{"formula": "BaFBr", "sg": "P-6m2, #187", "measured": "BaFBr (P4/nmm): band gap = 8.3 eV (excitation spectrum threshold)", "xc": "SCAN", "calculated lowest direct bandgap [eV]": 5.025}
{"formula": "Zr3S2Se4", "sg": "P-3m1", "xc": "HSE06+D3(BJ)", "calculated lowest direct bandgap [eV]": 1.353}
{"formula": "titanium selenide Ti2Se3", "sg": "R-3c, #167", "case": "+1% biaxial strain in the (0001) plane, other dimensions held", "xc": "HSE06", "remark": "doubtful", "calculated lowest direct bandgap [eV]": 1.010}
{"formula": "ZrMo2O8", "sg": "Pmn21", "case": "+2% uniaxial strain along [010]", "xc": "HSE06", "calculated lowest direct bandgap [eV]": 4.843}